Sn2TiNbO6 (P4/mmm)
functional: DFT-LDA
mean density of states in a window of roughly ±0.2 eV centred on EF: 0.269 states/eV per atom

Ca3FeGe6Mn2 (Immm, orthorhombic)
functional: DFT (PBE)
maximum spin magnetic moment on a single atom: 2.650 μB

Au5CoCu4 (Imma, orthorhombic)
functional: DFT (PBE)
magnetic moment per atom: 0.18 μB/atom

V6BiSb (P-6m2)
functional: DFT (PBE)
theoretical band gap: 0.00 eV

B2 TiRu (Pm-3m)
functional: DFT (PBE)
mean density of states in a window of roughly ±0.2 eV centred on EF: 0.272 states/eV per atom
average Fermi velocity: 6.330 10⁵ m/s
shear modulus (VRH average): 108.3 GPa
Hill Young's modulus EH: 278.2 GPa
elastic stiffness c11: 414.9 GPa
elastic stiffness c12: 115.1 GPa

In4Al2N3As3 (Cm)
functional: DFT (PBE)
enthalpy of formation: -0.08 eV/atom

CoPtRuSi6 (Imm2, orthorhombic)
functional: PET-OMat-S (machine-learned potential)
wavenumber of the lowest-lying optical phonon at the Brillouin zone centre (negative if imaginary): 82.93 cm⁻¹

In8PAs6Sb (Pmm2)
functional: DFT (PBEsol)
enthalpy of formation: -0.17 eV/atom

InSe, free-standing 2D crystal, +2.4% biaxial strain in its plane
functional: DFT (PBE)
average nearest-neighbor distance ⟨dNN⟩: 2.700 Å
z_max − z_min of the atomic positions: 5.275 Å
shortest bond length from Se to its first coordination sphere: 2.700 Å
first-shell Se bond distance (max.): 2.700 Å

InAlGa2As2Sb2 (Pm)
functional: DFT (PBEsol)
enthalpy of formation: -0.18 eV/atom

CHf2N2V (Immm, orthorhombic), +1.2% biaxial strain in the (001) plane
functional: DFT (PBE)
remark: doubtful
a: 3.230 Å
b lattice parameter: 4.443 Å
lattice constant c: 9.422 Å
D_calc: 11.00 g/cm³
average nearest-neighbor distance ⟨dNN⟩: 2.221 Å
shortest bond length from N to its first coordination sphere: 2.221 Å

CoMnSSe (R3m, rhombohedral)
functional: DFT (PBEsol)
mean density of states in a window of roughly ±0.4 eV centred on EF: 0.669 states/eV per atom
spin polarization ratio near the Fermi energy: -15.52 %
maximum spin magnetic moment on a single atom: 3.426 μB

Heusler MnRh2Sn (Fm-3m, cubic)
functional: MACE-MPA-0 (machine-learned potential)
enthalpy of formation: -0.47 eV/atom

HfSiC2 (P3m1)
functional: DFT (PBE)
theoretical Eg (direct): 0.960 eV

ordered Hf0.25Ti0.75O2 (Cm, monoclinic), -1.5% biaxial strain in the (100) plane, other dimensions held
functional: DFT (PBE)
remark: doubtful
electron effective mass: 2.19 m_e

TaZn2 (Fd-3m, cubic), +1% uniaxial strain along [111]
functional: LDA (VWN)
remark: doubtful: it includes the strain energy of another functional's geometry
elastic strain energy: 6.233 meV/atom

Heusler Co2SnV
functional: DFT (PBE)
mean density of states in a window of roughly ±0.2 eV centred on EF: 0.919 states/eV per atom
average Fermi velocity: 1.654 10⁵ m/s
spin polarization ratio near the Fermi energy: 89.71 %
maximum spin magnetic moment on a single atom: 1.049 μB

N3TaTi2 (R32, rhombohedral)
functional: rSCAN
mean density of states in a window of roughly ±0.2 eV centred on EF: 0.743 states/eV per atom

half-Heusler AsLiZn (F-43m, cubic)
functional: DFT (PBEsol)
polycrystalline Poisson's ratio ν (Hill average): 0.207
polycrystalline longitudinal elastic wave velocity vl: 4.978 km/s
aggregate shear-wave velocity VS: 3.027 km/s
Debye temperature derived from elastic moduli: 387.4 K

Mg3Zn3S5Se (P3m1)
functional: DFT (r2SCAN)
electron effective mass: 0.22 m_e

In3AlP2Bi2 (R3m)
functional: vdW-DF-cx
remark: doubtful: it includes the strain energy of another functional's geometry
enthalpy of formation: 0.01 eV/atom

AlGa3In2N6 (P31m, trigonal), -1.5% uniaxial strain along [1-100]
functional: PW91
electron effective mass: 0.15 m_e

ordered Ge0.5Si0.5O2 (C222_1, orthorhombic)
functional: DFT (r2SCAN)
atomic volume: 14.3 Å3/atom

AlHO2 (Pmn2_1, orthorhombic)
functional: DFT (PBE)
electron effective mass: 0.38 m_e

Hf2NbO8Ti (P-42m, tetragonal)
functional: DFT (PBEsol)
remark: doubtful: the run may have ended in a false, metastable or unconverged electronic or spin state
magnetic moment per atom: 0.00 μB/atom

HfTi3Si4 (P21/m), P21/m order with 40% unlike pairs
functional: DFT (r2SCAN)
mean density of states in a window of roughly ±0.4 eV centred on EF: 0.349 states/eV per atom
energy relative to the Pm ordering: 3.807 meV/atom

C3Sn2Zn2 (R3m, rhombohedral)
functional: DFT (PBEsol)
enthalpy of formation: 0.88 eV/atom

B2EuHoNi8 (P6/mmm, hexagonal)
functional: PBE+U
a: 5.024 Å
lattice constant c: 6.898 Å

wurtzite InP (P6_3mc, hexagonal)
functional: GLLB-SC
theoretical band gap: 1.55 eV
lab value: InP (P63mc): band gap = 1.42 eV (nanostructure, 300 K, photoluminescence)

Mo2SSe3, sheet
functional: HSE06@PBE
remark: doubtful
ionization potential: 5.37 eV

LiNa3Nb4O12 (C2, monoclinic), +1.5% biaxial strain in the (001) plane
functional: DFT (PBEsol)
elastic strain energy: 4.576 meV/atom
average in-plane stress (tensile positive): 3.568 GPa

Al4IrPd (P4/mmm, tetragonal)
functional: DFT-LDA
mean density of states in a window of roughly ±0.2 eV centred on EF: 0.435 states/eV per atom